[HSE06+BSE] Al3 Ga1 N4 in Pm-3m: reflectance at 589 nm = 15.55 %, refractive index at 589 nm = 2.302
[OFR2] Co1 Fe2 Ge8 Ni1 in Immm, +1.6% biaxial strain in the (010) plane: density of states within about 0.4 eV of the Fermi level = 0.326 states/eV per atom, spin polarisation near the Fermi level = 33.82 %, largest spin moment on one atom = 0.815 μB
[PBEsol+DMFT] Ag1 Co4 Ti5 in P4/mmm: calculated band gap = 0.00 eV
[PET-OMat-S (machine-learned potential)] In2MoWN6 in R3: formation energy = -0.02 eV/atom
[r²SCAN] Cr1 Pt4 in P-1, -3.6% biaxial strain in the (100) plane: net magnetic moment = 0.00 μB/atom
[PBEsol+DMFT] wolframite-type manganese molybdate, -2.25% biaxial strain in the (001) plane: largest lasting moment of a d shell in the paramagnet = 4.716 μB, largest instantaneous moment of a d shell = 4.748 μB
[PET-MAD-S 1.6 (machine-learned potential)] tin in Cmcm, +1.5% biaxial strain in the (001) plane: volume = 39.1 Å³/atom; vs measured: unstrained Sn (I41/amd): volume = 27.05 Å³/atom (diffraction)
[BLYP] Cd2 Hg1 Mg3 Se6 in P3m1: calculated band gap = 0.55 eV
[PBEsol] Co2 Cu2 Ru3 in C2/m: mean distance from the Cu site to its 12 nearest neighbours = 2.590 Å
[PBEsol] Sc6 Se5 in C2/m: lowest optical phonon at the zone centre (negative if imaginary) = 74.96 cm⁻¹
[HSE06+D3(BJ)] C8H18N2Te4 in C2/m (remark: doubtful: it includes the strain energy of another functional's geometry): formation energy = 0.02 eV/atom
[HSE06+BSE] La2 Lu1 O6 Y1 in P-3m1: reflectance at 589 nm = 11.90 %, refractive index at 589 nm = 2.054
[r²SCAN] O1 S1 Sb1 in I4/mmm: density of states within about 0.2 eV of the Fermi level = 0.064 states/eV per atom
[TASK] tin monoxide in Pmn21, +5.4% shear strain between [001] and [010]: calculated smallest direct gap = 3.166 eV; vs measured: unstrained SnO (P4/nmm): smallest direct gap = 2.27 eV
[PBEsol] Pb2SnMgTe4 in C2/m: density = 7.159 g/cm³, mean distance to the nearest neighbour = 3.066 Å, lattice constant a = 14.79 Å, lattice constant b = 4.440 Å, lattice constant c = 7.655 Å, β of the conventional cell = 99.73 °
[PBEsol] Y2CoNi4Si3 in P-4m2, on the lattice of Y2CoNi4Ge3: mean distance to the nearest neighbour = 2.473 Å, mean distance from the Si site to its first shell of neighbours = 2.336 Å
[PBEsol] Hg2 S3 Te1 Zn2 in P4mm: reflectance at 589 nm = 33.32 %, refractive index at 589 nm = 3.433, extinction coefficient at 589 nm = 0.972, refractive index at 193 nm = 1.694, extinction coefficient at 193 nm = 2.130
[PBEsol] O9 Sr3 Ta2 Zr1 in P-3m1: bulk modulus = 185 GPa
[PBEsol] Co3 Ir1 Ni4 in P4/mmm: volume = 11.0 Å³/atom
[QSGW] B1 strontium oxide: calculated band gap = 6.56 eV; vs measured: band gap = 6.0 eV
[DD-r²SCANH] C10H5ClO3 in P-1, at 4 GPa: calculated smallest direct gap = 5.042 eV
[evGW@r²SCAN] Cs3Rb2CuSbAs in R3m: calculated band gap = 2.00 eV
[HSE06] Cl8 F4 K3 Rb1 in I4/mmm: calculated band gap = 4.16 eV
[WC] Ag1 Ni1 Pd6 in P4/mmm, -0.5% uniaxial strain along [001]: calculated band gap = 0.00 eV
[PBEsol] Al1 Cr1 N2 Zr4 in P-6m2 (remark: doubtful): density of states within about 0.2 eV of the Fermi level = 1.240 states/eV per atom
[AK13] Ca2MnWO6 in P21/c: largest spin moment on one atom = 4.529 μB; vs measured: ordered moment = 4.91 μB (for Mn, 1.9 K, neutron powder diffraction)
[PBEsol+DMFT] PdSnS4 in P2/m: calculated band gap = 0.00 eV
[HSE06] Ag4 Cd2 Ge1 S8 Sn1 in Pm, at 1.5 GPa: calculated smallest direct gap = 1.655 eV
[HSE12] Cr2 Cu1 Pt1 in P4/mmm: density of states within about 0.4 eV of the Fermi level = 0.493 states/eV per atom, largest spin moment on one atom = 3.865 μB
[r²SCAN] Ag1 Hf1 Pd1 in I4mm: elastic constant C13 = 107.9 GPa, elastic constant C33 = 243.0 GPa, elastic constant C44 = 68.05 GPa, Poisson's ratio (Hill average) = 0.332
[CHGNet 0.3.0 (machine-learned potential)] Ni4 O8 Sr1 in R-3m: volume = 13.0 Å³/atom
[r²SCAN] K2TiBr4I2 in C2/m, at 6 GPa: volume = 27.8 Å³/atom